ZnMn2TiO6 [#146], +1.5% biaxial strain in the (0001) plane by PBEsol -> average volume per atom 10.0 Å^3/atom
La2STeH2 [#164] by WC -> average volume per atom 19.8 Å^3/atom
Au2Pb3 [#194] by r2SCAN -> average volume per atom 27.1 Å^3/atom
Ru3CoAl4 [#139], +1% biaxial strain in the (110) plane by MACE-MPA-0 (machine-learned potential) -> average volume per atom 13.3 Å^3/atom
MgCd2HgS4 [#121], +1.6% uniaxial strain along [100] by LDA -> average volume per atom 23.8 Å^3/atom
BeZn3Se4 [#215], +3% uniaxial strain along [001] by HSE06 -> average volume per atom 21.7 Å^3/atom
WFe2Ni [#123] by r2SCAN -> average volume per atom 12.0 Å^3/atom
C26H8Br2F14N2O4 [#2] by HSE06+D3(BJ) -> average volume per atom 11.8 Å^3/atom; vs expt.: volume = 11.57 Å³/atom (100 K, diffraction)
HfTiVSe6 [#8], -3% uniaxial strain along [010] by r²SCAN+D3(BJ) -> average volume per atom 22.1 Å^3/atom
AuSe2Br6 [#2], at 2 GPa by rev-vdW-DF2 -> average volume per atom 27.5 Å^3/atom
Ir3CuZn4 [#63] by PBEsol (remark: doubtful: it relaxed to a cell whose proportions differ from the given one's by over 8%) -> average volume per atom 13.1 Å^3/atom
TaMoB [#63] by r2SCAN -> average volume per atom 12.8 Å^3/atom
8H-SiC, -0.8% biaxial strain in the (11-20) plane by CHGNet 0.3.0 (machine-learned potential) -> average volume per atom 10.4 Å^3/atom; vs expt.: unstrained SiC (8-layer polytype, P63mc): volume = 10.34 Å³/atom (diffraction)
Nb3Ge2 [P4/mbm] by PET-OMat-S (machine-learned potential) -> average volume per atom 17.0 Å^3/atom
parawollastonite-type CdSiO3, +2% uniaxial strain along [010] by r2SCAN -> average volume per atom 12.8 Å^3/atom; vs expt.: unstrained CdSiO3 (P21/c): volume = 12.62 Å³/atom (293 K, diffraction)
Na2PbBr4 [C2/m] by PET-MAD-S 1.6 (machine-learned potential) -> average volume per atom 31.8 Å^3/atom
Na3BrI2 [#44] by MS-PBEl -> average volume per atom 43.6 Å^3/atom
CsNa2NbO4 [#121] by optB88-vdW -> average volume per atom 18.1 Å^3/atom
In4GaAlAs6 [#8] by PET-MAD-S 1.6+D3(BJ) (machine-learned potential) -> average volume per atom 26.1 Å^3/atom
Pd7In [#139], -3% uniaxial strain along [001] by MACE-MPA-0 (machine-learned potential) -> average volume per atom 16.0 Å^3/atom
PuGa [I4/mmm], +2.25% uniaxial strain along [110] by PBEsol -> average volume per atom 20.5 Å^3/atom
Cd5Hg3Se6Te2 [#160] by MACE-MPA-0 (machine-learned potential) -> average volume per atom 32.2 Å^3/atom
Ti2Mo2SSe7 [P3m1] by rev-vdW-DF2 -> average volume per atom 20.8 Å^3/atom
Sn2O3H2 [R-3] by r²SCAN+D3(BJ) -> average volume per atom 13.0 Å^3/atom
ordered Fe2Si1.5Ge1.5 [#21], +1.5% uniaxial strain along [001] by r2SCAN -> average volume per atom 12.6 Å^3/atom
ordered Mg0.25Hg0.75S [#160] by HSE06 -> average volume per atom 25.2 Å^3/atom
ThCr2Si2-type SmCo2P2 by SevenNet-0 (machine-learned potential) -> average volume per atom 14.5 Å^3/atom
Ti2VPtN [P4/mmm], -0.5% biaxial strain in the (110) plane by PET-OMAD-S (machine-learned potential) -> average volume per atom 12.7 Å^3/atom
Li2MgBr4 [#65], +1.6% uniaxial strain along [010] by HSE06 -> average volume per atom 24.0 Å^3/atom
KFeF6 [R-3] by PET-OMat-S (machine-learned potential) -> average volume per atom 15.2 Å^3/atom
L10 TiIr, -1.6% uniaxial strain along [110] by HSE06 -> average volume per atom 14.7 Å^3/atom; vs expt.: unstrained TiIr (P4/mmm): volume = 15.21 Å³/atom (diffraction)
MnOsSi2 [#4], at 12 GPa by PBEsol -> average volume per atom 11.7 Å^3/atom